DFT results

Task: estimate the DFT-PBEsol result for NiO (space group I4/m) (on the lattice of ZnO).
Answer: calculated band gap 0.0 eV
In experiments on unstrained NiO (Fm-3m), the band gap is 4.2 eV (probably from optical gap).

Task: estimate the DFT (LDA) result for B2 MnNi (space group Pm-3m).
Answer: magnetic moment 2.1 μB per atom

Task: estimate the DFT-r2SCAN result for BaSrScTiO6 (space group F-43m).
Answer: density of states within about 0.2 eV of the Fermi level 0.600 states/eV per atom, shear modulus (Hill average) 88.22 GPa, Young's modulus (Hill average) 222.5 GPa, elastic constant C11 290.9 GPa, elastic constant C12 87.29 GPa and elastic constant C44 80.18 GPa

Q: What does DFT-r2SCAN give for orthorhombic ScIn2S4 (space group No. 74)?
A: The formation energy is -1.2 eV per atom.

Task: estimate the rev-vdW-DF2 result for monoclinic La6SiC2I6 (space group No. 12).
Answer: calculated smallest direct gap 0.393 eV

Task: estimate the DFT-r2SCAN result for orthorhombic ordered CdSe0.5Te0.5 (space group No. 31).
Answer: elastic Debye temperature 171.4 K

Task: estimate the DFT-r2SCAN result for orthorhombic NaCuSe (space group No. 67) (+2% (001) biaxial strain) (remark: doubtful: it relaxed to a cell whose proportions differ from the given one's by over 8%).
Answer: volume 25 Å³ per atom
As measured, unstrained NaCuSe (P4/nmm) has a volume of 19.11 Å³/atom (diffraction).

Q: What does AM05 give for A15 V3Au?
A: The density of states within about 0.2 eV of the Fermi level is 1.760 states/eV per atom.

Q: What does DFT-r2SCAN give for Ba2Ag2Zn4GaPb (space group C2) (-2.4% uniaxial strain along [010])?
A: The lattice constant a is 6.802 Å, the lattice constant b is 10.29 Å, the lattice constant c is 6.806 Å, the density is 7.176 g/cm³, the mean distance to the nearest neighbour is 2.788 Å and the shortest distance from Ga to its first shell of neighbours is 2.488 Å.

Q: What does r2SCAN+D3(BJ) give for monoclinic HfSn2S2Se4 (space group No. 8) (+2.4% strain along [010], no Poisson relaxation)?
A: The calculated band gap is 0.6 eV.

Q: What does DFT-r2SCAN give for orthorhombic Nb3W6Ta2Mo (space group No. 71) (at 4.5 gigapascals)?
A: The density of states within about 0.4 eV of the Fermi level is 0.555 states/eV per atom.

Task: estimate the DFT-PBEsol result for tetragonal Y6Al3O2 (space group No. 139).
Answer: lowest optical phonon at the zone centre (negative if imaginary) 53.97 cm⁻¹

Q: What does DFT-PBEsol give for tetragonal Ru2VO6 (space group No. 113)?
A: The calculated band gap is 0.0 eV.

Q: What does DFT-HSE06 give for tetragonal SrRh2SiGe (space group No. 107)?
A: The formation energy is -1.0 eV per atom.

Q: What does r2SCAN+rVV10 give for cubic NbCu7 (space group No. 225)?
A: The formation energy is 0.2 eV per atom.

Q: What does DFT-PBEsol give for rhombohedral Fe3Sn2 (space group No. 166) (ε_[0001] = +1%, uniaxial)?
A: The volume is 16 Å³ per atom.

Task: estimate the DFT-HSE06 result for cubic NaAg2AlF6 (space group No. 225) (at 4.5 gigapascals).
Answer: lattice constant a 7.837 Å, density 5.239 g/cm³, mean distance to the nearest neighbour 2.021 Å, shortest distance from F to its first shell of neighbours 1.789 Å, longest distance from F to its first shell of neighbours 1.789 Å and change in volume -5.997 %

Q: What does HSE12s+SOC give for rhombohedral Ba2Pd6GaAs (space group No. 166)?
A: The volume is 22 Å³ per atom.

Task: estimate the DFT-r2SCAN result for rhombohedral Lu2CoCuO6 (space group No. 148) (using the La2CoCuO6 cell parameters) (remark: doubtful).
Answer: magnetic moment 0.2 μB per atom

Q: What does PET-MAD-S 1.6+D3(BJ) (machine-learned potential) give for In3GaSe4 (space group R3m) (+2% biaxial strain in the (0001) plane)?
A: The energy relative to the unstrained cell is 5.841 meV/atom and the mean in-plane stress, positive in tension is 1.641 GPa.

Q: What does DFT-PBEsol give for orthorhombic MgZnIn4O8 (space group No. 38)?
A: The volume is 12 Å³ per atom.

Task: estimate the rev-vdW-DF2 result for HgBr2 (space group Cmc21).
Answer: electron effective mass 0.38 electron masses

Task: estimate the MACE-MPA-0 (machine-learned potential) result for hexagonal Ta4Ir3 (space group No. 191).
Answer: bulk modulus 272 GPa

Task: estimate the DFT-HSE06 result for trigonal BaZnO2 (space group No. 152) (ε_[0001] = -1%, uniaxial).
Answer: calculated smallest direct gap 4.019 eV, energy relative to the unstrained cell 0.525 meV/atom and uniaxial stress, positive in tension -0.905 GPa

Task: estimate the PET-OMat-S (machine-learned potential) result for cubic HfCo5 (space group No. 216).
Answer: bulk modulus 165 GPa

Task: estimate the TM result for trigonal SrCu2GeSb2 (space group No. 164) (-1% (0001) biaxial strain).
Answer: calculated band gap 0.0 eV

Q: What does DFT (LDA) give for cubic CO2 (space group No. 205)?
A: The electron effective mass is 0.77 electron masses.

Q: What does DFT-r2SCAN give for Ca3SO6 (space group R-3) (on the lattice of Ca3SeO6)?
A: The bulk modulus is 90 GPa.

Q: What does MACE-MPA-0 (machine-learned potential) give for tetragonal YHfPt6 (space group No. 123)?
A: The lowest optical phonon at the zone centre (negative if imaginary) is 83.78 cm⁻¹.

Task: estimate the DFT (LDA) result for h-BN ((0001) in-plane biaxial strain of -4.5%, no out-of-plane cell relaxation) (remark: doubtful).
Answer: hole mass (harmonic mean over directions) 0.869 m_e

Q: What does HSEsol give for FeNi2Ga (space group P4/mmm)?
A: The density of states within about 0.2 eV of the Fermi level is 0.238 states/eV per atom, the spin polarisation near the Fermi level is 7.10 % and the largest spin moment on one atom is 3.199 μB.

Task: estimate the DFT-PBEsol result for Pt3Al (space group Pm-3m) (+1% biaxial strain in the (111) plane).
Answer: density of states within about 0.2 eV of the Fermi level 0.667 states/eV per atom, mean Fermi velocity 3.836 10⁵ m/s, energy relative to the unstrained cell 3.593 meV/atom and mean in-plane stress, positive in tension 4.327 GPa